crystal  case  functional  theoretical E_g (direct) [eV]  expt.
zinc-blende AlN  +4.5% shear strain between [110] and [001]  DD-RSH-CAM  6.075  AlN (F-43m): smallest direct gap = 5.93 eV (film, spectroscopic ellipsometry)